Calculated properties

Pt1 S1 Se1 in P-3m1 was studied in LDA (remark: doubtful), where its N(E) within ~0.2 eV of EF equals 0.203 states/eV per atom.

Within PBE, Cr1 Fe1 O3 in R-3 (-2.4% uniaxial strain along [0001]) is found to have an average volume per atom of 10 Å^3/atom.

Within PBE, In2 N7 Sc5 in I4/mmm (+2% biaxial strain in the (110) plane) is found to have an E_strain of 9.556 meV per atom and a mean in-plane stress (negative in compression) of 6.269 GPa.

O4 Si1 Sn1 in P2 (-0.75% uniaxial strain along [010]) was studied in HSE06@PBE, where its calculated band gap equals 4.5 eV.

Within PBE, Ba3 O5 Ti1 in I4/mcm (+1% biaxial strain in the (110) plane, other dimensions held) is found to have an E_strain of 1.513 meV per atom and a mean in-plane stress (negative in compression) of 1.527 GPa.

Within HSE06@PBE, K1 Sb1 Sn1 in P63mc is found to have a calculated band gap of 0.5 eV. Measurements on it find a band gap of 0.54 eV (powder, diffuse reflectance).

MgSiN2 (magnesium silicon nitride) in R-3m was studied in PBEsol, where its calculated band gap equals 4.3 eV. Measurements on MgSiN2 (wurtzite-type superstructure, orthorhombic, Pna21) find a band gap of 5.6 eV (powder, X-ray absorption and emission spectroscopy).

In2 N3 Y1 in P-3m1 was studied in MACE-MPA-0 (machine-learned potential), where its bulk modulus B equals 149 GPa.

Within HSE06@PBE, Na2HgO2 in I4/mmm (+2.4% shear strain between [100] and [001]) is found to have a calculated direct band gap of 3.281 eV.

Within PBE, C5 Nb1 Ta2 Ti2 in C2/m (+0.75% biaxial strain in the (100) plane) is found to have a lattice constant a of 10.36 Å, a lattice parameter b of 3.158 Å, a c-axis lattice parameter of 7.723 Å, a ρ_calc of 9.247 g/cc, an average nearest-neighbor distance ⟨dNN⟩ of 2.184 Å and a shortest C nearest-neighbour distance of 2.165 Å.

Within r2SCAN, Mo1 Pt4 Si6 Ta1 in Pm is found to have a N(E) within ~0.4 eV of EF of 0.210 states/eV per atom.

Within GW (G0W0@PBE), Ca1 Cl2 Cs2 H2 in P4/mmm is found to have a calculated band gap of 6.4 eV.

C3 Ge1 Si4 in P-4m2 was studied in PBE+D3(BJ), where its N(E) within ~0.2 eV of EF equals 0.173 states/eV per atom.

Cd1 Co4 Fe2 Si1 in R-3m was studied in PBEsol, where its net magnetic moment μ equals 1.3 μB/atom.

Within PBEsol, Al2 As1 Ga3 Sb4 in Cm (-3% biaxial strain in the (001) plane, other dimensions held) is found to have an average nearest-neighbor distance ⟨dNN⟩ of 2.525 Å, a shortest As nearest-neighbour distance of 2.414 Å and a distance from arsenic to the furthest atom in its first coordination sphere of 2.465 Å.

Within LDA (VWN), N3 Ti2 Zr1 in P-3m1 is found to have a N(E) within ~0.2 eV of EF of 0.371 states/eV per atom.